Ba3ScSb3 (R3c, rhombohedral) | r2SCAN+rVV10 | bulk modulus B 32 GPa
Cu2SiSe3 (Cc, monoclinic) | r²SCAN | density 5.25 g/cm^3 | energy relative to competing phases 19 meV atom⁻¹ | atomisation energy per atom 3.69 eV per atom [expt.: density = 5.237 g/cm³ (β, monoclinic, X-ray density)]
NiPdO2 (R-3m, rhombohedral), neutral vacant oxygen site (Va_O) | r²SCAN | vacancy-induced Δμ_tot 0.06 Bohr magnetons
La3Pd4Ga7 (C2/m) | r2SCAN+rVV10 | density 8.13 g/cm^3 | energy relative to competing phases 60 meV atom⁻¹ | atomisation energy per atom 4.49 eV per atom | DOS(EF) 0.45 per eV per atom
Zr5CSb3 (P63/mcm) | r²SCAN | formation energy from the elements -0.88 eV per atom
Ta3B2 (P4/mbm, tetragonal), dilute limit of Zn doping | r²SCAN | ΔH_sol(Zn) 0.95 eV | solution energy of Zn referenced to its chemical potential at saturation 1.25 eV | change in crystal volume on incorporating a single zinc impurity 9.0 Å3
Y3Te2S (C2/m) | r2SCAN+rVV10 | net magnetic moment μ 0.00 μB per atom
LiRhGa2 (Fm-3m, cubic), (1 1 0) face | r²SCAN | vacuum work function 3.86 eV
BaRuTeO6 (P312, trigonal) | r²SCAN | cell volume per atom 15.4 Å3/atom
Mg3SeS2 (Cmc21, orthorhombic) | r²SCAN | hole self-trapping energy 0.50 eV | STH level depth 1.78 eV
Li2(BF4)F (C2/c, monoclinic) | TASK | calculated energy difference ΔEg between the smallest direct and fundamental band gaps in TASK 0.00 eV
Y2I3 (C2/m, monoclinic) | vdW-DF3-opt2 | cell volume per atom 35.6 Å3/atom
ZrTi2Co3 (P4/mmm, tetragonal) | r²SCAN | bulk modulus B 148 GPa
MgPtIn (F-43m), (111) surface | RPBE | adsorption energy of intact H2O (RPBE) -0.53 eV
Na2NiO2 (Cmc21, orthorhombic) | r2SCAN+U | formation energy from the elements -1.35 eV per atom
TaSn2 (Fddd) | LDA | cell volume per atom 21.3 Å3/atom [expt.: volume = 22.04 Å³/atom (diffraction)]
magnesium dimolybdate (P21/c, monoclinic), chlorine interstitial (Cl_i) | r²SCAN | Cl binding energy (one added atom) -1.15 eV | volume change on inserting one Cl atom 11.3 Å3 | net cell magnetic moment change ΔM for one added Cl atom 1 Bohr magnetons
PtHf6Mo11O48 (Cm, monoclinic) | r2SCAN+rVV10 | elastic shear modulus 23 GPa | Young's modulus (Y) 57 GPa
SnAs3 (R-3m, rhombohedral) | r²SCAN | net magnetic moment μ 0.00 μB per atom
ZrNi2Al5 (I4/mmm, tetragonal) | r²SCAN | formation energy from the elements -0.62 eV per atom
Ra3Ga5 (P63/mmc, hexagonal) | r²SCAN | elastic shear modulus 22 GPa | Young's modulus (Y) 54 GPa
InSnCl3 (R-3, rhombohedral) | vdW-DF-cx | net magnetic moment μ 0.00 μB per atom
ordered CdSiSb0.5As1.5 (C2, monoclinic), (2 1 0) face | r2SCAN+rVV10 | surface energy σ 0.74 J m⁻²
Sb2AsS2 (C2/m), interstitial Cu | a hydrogen-like model (on r2SCAN+rVV10's band mass) (remark: a hydrogen-like estimate) | donor transition level below the conduction band minimum 0.00 eV | ionization energy of the deepest defect level, measured from the nearer band edge 0.00 eV